Calculated properties

Calculations on a sheet of Ge2BiSb3Te8 (+0.75% biaxial strain in its plane) with DFT (PBE) yield an energy difference ΔE with respect to the unstrained lattice of 0.744 meV/atom and an average in-plane stress (tensile positive) of 0.753 N/m. Calculations on CsTlCl₃ (cesium thallium trichloride) (#225) (+2% uniaxial strain along [110], other dimensions held) with DFT (LDA) yield a m_h* (harmonic average over directions) of 0.569 m0, an energy difference ΔE with respect to the unstrained lattice of 1.417 meV/atom and a stress along the uniaxial loading direction (positive for tension) of 0.690 GPa. Calculations on α-MoSi2 (I4/mmm) (+1.2% uniaxial strain along [001]) with DFT (PBE) (remark: without LO-TO splitting) yield a top zone-centre optical mode of 405 cm⁻¹. Measurements on unstrained MoSi2 (I4/mmm) find a highest zone-centre phonon of 440 cm⁻¹ (Raman scattering). With DFT (PBEsol), we obtain for W₂MoO₉ (#164) a formation energy per atom of -2.07 eV/atom. With DFT (r2SCAN), we obtain for L12 ScPt₃ a mean density of states in a window of roughly ±0.2 eV centred on E_F of 0.679 states/eV per atom, a mean Fermi speed of 4.037 10⁵ m/s, a polycrystalline shear modulus in the Voigt-Reuss-Hill approximation of 100.9 GPa, a VRH-averaged elastic modulus E of 262.6 GPa, an elastic stiffness coefficient c11 of 319.6 GPa and an elastic stiffness coefficient c12 of 169.9 GPa. With LAK, we obtain for Ba2SrZr3O9 (P4/mmm) (remark: doubtful: it includes the strain energy of another functional's geometry) a formation energy per atom of -3.63 eV/atom. With DFT (PBE), we obtain for Cs₂MnFeS₄ (#44) (remark: not the ground state) a cell parameter a of 7.203 angstrom, a b of 12.15 angstrom, a unit-cell parameter c of 5.447 angstrom, a mass density of 3.517 g/cm^3, an average nearest-neighbor distance of 2.506 angstrom and a minimum first-shell distance around Fe of 2.212 angstrom. Calculations on fcc platinum with DFT (r2SCAN) yield an elastic stiffness coefficient c44 of 63.60 GPa. In experiments on it, the C44 is 76.5 GPa (fcc). With DFT (PBE), we obtain for ordered Ta₀.₅Nb₀.₅N (#5) (+0.5% biaxial strain in the (010) plane) a mean density of states in a window of roughly ±0.4 eV centred on E_F of 0.132 states/eV per atom, an energy difference ΔE with respect to the unstrained lattice of 1.013 meV/atom and an average in-plane stress (tensile positive) of 2.929 GPa. Calculations on CoPt₂Ni (#160) with DFT (PBEsol) yield a cell parameter a of 2.662 angstrom, a unit-cell parameter c of 25.54 angstrom, a mass density of 16.14 g/cm^3 and an average nearest-neighbor distance of 2.515 angstrom. With MACE-MPA-0 (machine-learned potential), we obtain for Co4TiGe (P-6m2) a cell volume per atom of 11.9 Å^3/atom. With PBE+rVV10L, we obtain for ordered In₀.₂₅Ga₀.₇₅Se (#156) a formation energy per atom of -0.53 eV/atom. With PET-OMat-S (machine-learned potential), we obtain for InGa₂P₃ (#119) (+0.75% biaxial strain in the (110) plane) a cell volume per atom of 22.8 Å^3/atom. With DFT (PBE), we obtain for Fe3Hf2Si2P2 (Cmce) a cell parameter a of 5.314 angstrom, a b of 13.48 angstrom and a unit-cell parameter c of 6.599 angstrom. Calculations on ordered Hf₀.₆Ti₀.₄N (#166) (+1% uniaxial strain along [0001]) with DFT (PBE) yield a mean density of states in a window of roughly ±0.2 eV centred on E_F of 0.363 states/eV per atom, an energy difference ΔE with respect to the unstrained lattice of 1.101 meV/atom and a stress along the uniaxial loading direction (positive for tension) of 3.400 GPa. With DFT (PBEsol), we obtain for GeTiO₃ (#38) a formation energy per atom of -2.28 eV/atom.